Calculated properties

Crystal & Symmetry & Theory & Remark & Result & measured \\
\hline
dhcp La & P6$_{3}$/mmc & r2SCANh & - & lattice parameter along the a axis 3.800 Å; lattice parameter c 12.197 Å & a = 3.77, c = 12.17 Å (hexagonal) \\
cubic perovskite KCoF$_{3}$ & - & vdW-DF-cx & - & lattice parameter along the a axis 4.056 Å & a = 4.069 Å (cubic, single crystal, 294.6 K, X-ray Bond technique) \\
antifluorite K$_{2}$O & - & DFT (PBEsol) & - & lattice parameter along the a axis 6.332 Å & a = 6.436 Å (anti-fluorite, 298 K) \\
perovskite KCuF$_{3}$ & I4/mcm & r2SCAN meta-GGA & - & lattice parameter along the a axis 5.828 Å; lattice parameter c 7.812 Å & a = 5.86, c = 7.853 Å (diffraction) \\
cubic PbF$_{2}$ & Fm$\bar{3}$m & LAK & - & lattice parameter along the a axis 5.983 Å & a = 5.94 Å \\
rhombohedral LiCa$_{3}$OsO$_{6}$ & R$\bar{3}$c & DFT-LDA & - & lattice parameter along the a axis 9.066 Å; lattice parameter c 10.551 Å & a = 9.274, c = 10.78 Å (290 K, diffraction) \\
α-VIr & Cmmm & DFT (PBE) & - & lattice parameter along the a axis 5.820 Å; lattice parameter b 6.750 Å; lattice parameter c 2.813 Å & a = 5.791, b = 6.756, c = 2.796 Å (diffraction, on the paper's own axes) \\
orthorhombic Ag2SO4 & Fddd & r2SCAN meta-GGA & - & lattice parameter along the a axis 5.563 Å; lattice parameter c 12.529 Å & a = 5.796, b = 10.224, c = 12.667 Å (diffraction, on the paper's own axes) \\
Hf$_{2}$SnC MAX phase & - & optB86b-vdW & - & lattice parameter along the a axis 3.328 Å; lattice parameter c 14.358 Å & a = 3.3, c = 14.4 Å \\
orthorhombic GdNi & Cmcm & PBE0 & - & lattice parameter along the a axis 3.741 Å; lattice parameter b 10.217 Å; lattice parameter c 4.310 Å & a = 3.778, b = 10.334, c = 4.238 Å (295 K, on the paper's own axes) \\
CrB-type HfPt & - & DFT (PBEsol) & - & lattice parameter along the a axis 3.348 Å; lattice parameter b 10.246 Å; lattice parameter c 4.271 Å & - \\
monoclinic Ba$_{2}$TiO$_{4}$ & - & SCAN & - & lattice parameter along the a axis 6.130 Å; lattice parameter b 7.667 Å; lattice parameter c 11.867 Å; β angle 117.55 ° & - \\
B20 CoSi & P2$_{1}$3 & rev-vdW-DF2 & - & lattice parameter along the a axis 4.419 Å & a = 4.447 Å (FeSi type (B20), X-ray diffraction) \\
B1 AgCl & - & revPBE+D3 & - & lattice parameter along the a axis 5.505 Å & a = 5.55 Å (298 K) \\
orthorhombic LiGaO$_{2}$ & Pna2$_{1}$ & revPBE+D3 & - & lattice parameter along the a axis 5.410 Å; lattice parameter b 6.352 Å; lattice parameter c 5.027 Å & a = 5.406, c = 5.013 Å (on the paper's own axes) \\
szomolnokite (FeSO4·H2O) & C2/c & LAK & - & lattice parameter along the a axis 7.130 Å; lattice parameter b 7.507 Å; lattice parameter c 7.637 Å; β angle 116.17 ° & a = 7.086, b = 7.55 Å (295 K, synchrotron powder X-ray diffraction, on the paper's own axes) \\
FeSi-type MnSi & - & HSE06+D3 & - & lattice parameter along the a axis 4.623 Å & a = 4.557 Å (cubic) \\
orthorhombic PbCuAsS$_{3}$ & Pmn2$_{1}$ & MS2 & - & lattice parameter along the a axis 7.615 Å; lattice parameter b 8.063 Å; lattice parameter c 8.765 Å & a = 7.634 Å (X-ray back-reflection, on the paper's own axes) \\
tetragonal HfAg & P4/nmm & HSE06 hybrid DFT & - & lattice parameter along the a axis 3.344 Å; lattice parameter c 6.958 Å & - \\
chalcopyrite CuAlS$_{2}$ & - & DFT-LDA & - & lattice parameter along the a axis 5.202 Å; lattice parameter c 10.381 Å & a = 5.31 Å (chalcopyrite, X-ray diffraction) \\
A15 V3Ga & Pm-3n & HSEsol & - & lattice parameter along the a axis 4.825 Å & a = 4.816 Å (A15) \\
cubic HoPt$_{3}$ & Pm$\bar{3}$m & MS2 & - & lattice parameter along the a axis 4.038 Å & a = 4.058 Å (diffraction) \\
hexagonal InGaO$_{3}$ & P6$_{3}$/mmc & MS2 & - & lattice parameter along the a axis 3.326 Å; lattice parameter c 12.061 Å & a = 3.31, c = 12.039 Å (database record of J. Inorg. Nucl. Chem. 30) \\
spinel CdIn$_{2}$O$_{4}$ & - & revPBE+D3 & - & lattice parameter along the a axis 9.264 Å & a = 9.167 Å (spinel) \\
CdCl2-type CoCl$_{2}$ & - & HSE06 hybrid DFT & - & lattice parameter along the a axis 3.583 Å; lattice parameter c 19.804 Å & a = 3.544 Å (CdCl2 type) \\
Fe3P & I-4 & vdW-DF-cx & - & lattice parameter along the a axis 8.935 Å; lattice parameter c 4.330 Å & a = 9.108 Å (tetragonal) \\
cubic Nd$_{3}$Te$_{4}$ & I$\bar{4}$3d & PBE+D3 & - & lattice parameter along the a axis 9.409 Å & a = 9.43 Å (Th3P4 type) \\
romarchite (SnO) & - & DFT (PBEsol) & - & lattice parameter along the a axis 3.805 Å; lattice parameter c 4.749 Å & a = 3.81, c = 4.82 Å (B10 type) \\
CsBi4Te6 & C2/m & rev-vdW-DF2 & - & lattice parameter along the a axis 52.130 Å; lattice parameter b 4.422 Å; lattice parameter c 14.490 Å; β angle 101.43 ° & a = 51.92, b = 4.402, c = 14.512 Å (single crystal, 293 K, single-crystal X-ray diffraction, on the paper's own axes) \\
chalcocyanite (CuSO$_{4}$) & - & RPBE & it relaxed far from the starting structure & lattice parameter along the a axis 8.191 Å; lattice parameter b 7.226 Å; lattice parameter c 5.479 Å & a = 8.39, b = 6.69, c = 4.83 Å (diffraction, on the paper's own axes) \\
triclinic KSbSe$_{2}$ & P$\bar{1}$ & r2SCAN+D4 & - & lattice parameter along the a axis 6.470 Å; lattice parameter b 6.472 Å; lattice parameter c 12.454 Å; interaxial angle alpha 99.16 °; β angle 99.04 °; unit-cell parameter γ 103.27 ° & - \\
K3Nb2AsSe11 & Cc & r2SCAN+rVV10 & - & lattice parameter along the a axis 14.928 Å; lattice parameter b 12.868 Å; lattice parameter c 9.944 Å; β angle 100.68 ° & - \\